Simulation summary

GGA-PBEsol gives Mg₂HgZnS₄(100) surface (I-42m, tetragonal) (14.2 Å film) a surface energy of 0.99 J/m^2.
r²SCAN predicts that a Te-on-As substitution (TeAs) (site 1 of 3) in SrPt₄As₆ (C2/c, monoclinic) (1 in 24) has an a-axis length of 8.677 angstrom, a b-axis length of 8.408 angstrom, a lattice parameter c of 12.08 angstrom, an avg. dopant–NN distance (4 neighbors) of 2.615 angstrom and a relative change in volume per atom of 1.163 %.
r²SCAN gives the (010) surface of Cd4HgTe5 (Cm) (9.2 Å film) an ionisation energy of 5.47 eV.
EV93 gives RbZnI₃(001) surface (C2/m, monoclinic) (17.5 Å film) a calculated band gap of 3.68 eV.
HSE gives MgPd₈(100) surface (I4/mmm, tetragonal) (16.5 Å film) (remark: doubtful: it includes the strain energy of another functional's geometry) a surface energy of 1.58 J/m^2.
r²SCAN predicts that a (110)-cut slab of Hf₃RhCu₂ (about 9 Å thick ({110} on the underlying cubic axes), with Au for the outermost Cu) has a vacuum work function of 4.18 eV.
DFT-LDA gives an O-on-N substitution (ON) in Al₃NP₂ (Imm2, orthorhombic) (1 in 9) (remark: doubtful: it includes the strain energy of another functional's geometry) an energy of substitution of -1.69 eV.
r²SCAN predicts that Zr6Co6LiNi2 (Immm) has a mean atomic volume of 15.1 Å³ per atom.
HSE predicts that a Si-on-B substitution (SiB) (next to 3 As and 1 P) in B₄NP₂As (Cm, monoclinic) (1 in 16) has a N(E) within ~0.4 eV of EF of 0.106 states/eV per atom.
HSE gives a neutral Cd vacancy (site 1 of 2) in Cd2Zn5S7 (R3m) (42-atom cell) (remark: doubtful: the moment doesn't fit the electron count, so bands are partly filled on this k-mesh) a calculated largest eigenvalue gap in the neighborhood of the Fermi level of 2.013 eV, a calculated HOMO-LUMO gap of 0.000 eV, a total magnetic moment per cell of 1 μ_B and a maximum atom-resolved spin moment of 0.168 μ_B.
GGA-PBEsol gives a Fe-on-Ni substitution (FeNi) (site 2 of 2) in RhNi₄Cu₁₅ (P4/mmm, tetragonal) (12.5% Fe) a N(E) within ~0.4 eV of EF of 0.763 states/eV per atom, a spin polarization around the Fermi energy of -13.40 %, a total magnetic moment per cell of 3.142 μ_B and a maximum atom-resolved spin moment of 2.757 μ_B.
optPBE-vdW gives CsPbBiCl₆ (P312, trigonal) (remark: doubtful: it includes the strain energy of another functional's geometry) a heat of formation of -1.50 eV per atom.
HSE predicts that BaCoTaO₅(110) surface (C2/c, monoclinic) (10.6 Å film) has a surface energy of 0.63 J/m^2.
r²SCAN gives Rh₂InP(100) surface (Pmmn, orthorhombic) (7.1 Å film) a N(E) within ~0.2 eV of EF of 0.359 states/eV per atom.
LAK gives Na₂LiRhH₆(110) surface (Fm-3m, cubic) (10.2 Å film) a calculated band gap of 3.30 eV.
HSE predicts that the neutral Bi vacancy (VBi) in Li₂MgCdBi₂ (P-4m2, tetragonal) (24-atom cell, from the pure elements) (remark: doubtful: it includes the strain energy of another functional's geometry) has a formation enthalpy of 2.55 eV.
optB88-vdW predicts that a neutral Se-on-S antisite (site 2 of 4) in Hf3TaS4Se4 (Cm) (24-atom cell) has a N(E) within ~0.4 eV of EF of 0.273 states/eV per atom.
HSE gives Cs₃Ag₂Cl₃Br₂(100) surface (I4/mmm, tetragonal) (10.2 Å film) an average nearest-neighbor distance of 2.956 angstrom, an extent of the slab's atomic coordinates along the surface normal of 8.539 angstrom and a min. internuclear distance of 2.535 angstrom.
r²SCAN gives a neutral Se-on-Zr antisite (SeZr) (next to 1 S, 4 Se and 1 Te) in a sheet of Zr₃S₂Se₃Te (27-atom cell, from the pure elements) a formation enthalpy of 5.56 eV.
r²SCAN predicts that a Ge-on-N substitution (GeN) in ZnN₂O₆ (Pa-3, cubic) (1 in 8) has an energy of substitution of -0.86 eV.
DFT-LDA gives the neutral Sc vacancy (VSc) in ScRuGa (P-62m, hexagonal) (27-atom cell, from the pure elements) (remark: doubtful: it includes the strain energy of another functional's geometry) a formation enthalpy of 3.82 eV.
SevenNet-0 (machine-learned potential) predicts that CoPt₃Ni₃ (Imm2, orthorhombic) has a minimum optical phonon frequency ω_min at the Γ point (imaginary modes negative) of 41.56 cm-1.
WC gives SrZnSn₂ (P2₁/m, monoclinic) (remark: without LO-TO splitting) a highest Γ-point phonon frequency of 214 cm-1.
SevenNet-l3i5 (machine-learned potential) predicts that Zr₃C₂(11-20) surface (R-3m, rhombohedral) (9.9 Å film) has a surface energy of 2.16 J/m^2.
HSE12 gives a neutral Te self-interstitial (Teᵢ) in BeHg₆Te₇ (R3, rhombohedral) (28-atom cell) a calculated largest eigenvalue gap in the neighborhood of the Fermi level of 1.254 eV and a calculated HOMO-LUMO gap of 1.254 eV.
HISS predicts that a W-on-Ge substitution (WGe) in quartz-type germanium dioxide (1 in 9) has a calculated largest eigenvalue gap in the neighborhood of the Fermi level of 3.884 eV, a calculated HOMO-LUMO gap of 2.263 eV, a total magnetic moment per cell of 2 μ_B and a maximum atom-resolved spin moment of 0.967 μ_B. Measurements on undoped GeO2 (hexagonal, quartz type, P3121) find a band gap of 6.6 eV.
r²SCAN gives Ba₃Pd₂Cu₂(010) surface (C2/m, monoclinic) (6.6 Å film) a N(E) within ~0.2 eV of EF of 0.630 states/eV per atom.
LDA+U gives the neutral Cl vacancy (VCl) in AmOCl (americium oxychloride) (P4/nmm, tetragonal) (24-atom cell) a total magnetic moment per cell of 49 μ_B and a maximum atom-resolved spin moment of 5.455 μ_B.
vdW-DF predicts that In₂Al₃P₂As₃(100) surface (C2, monoclinic) (4.5 Å film) (remark: doubtful: it includes the strain energy of another functional's geometry) has a surface energy of 1.02 J/m^2.
r²SCAN gives Heusler NbCo₂Al (Fm-3m, cubic) a N(E) within ~0.4 eV of EF of 0.234 states/eV per atom and a maximum atom-resolved spin moment of 1.187 μ_B. When it is measured, the ordered moment is 0.67 μB (for Co).
HSE gives Sc₆Au₅Ga(010) surface (Cmmm, orthorhombic) (21.4 Å film) a calculated band gap of 0.00 eV.
optB86b-vdW+SOC gives IrCo₂Ni₂Al₅(110) surface (P4mm, tetragonal) (4.1 Å film) a maximum atom-resolved spin moment of 0.742 μ_B and a maximum on-site orbital magnetic moment (absolute value) of 0.106 μ_B.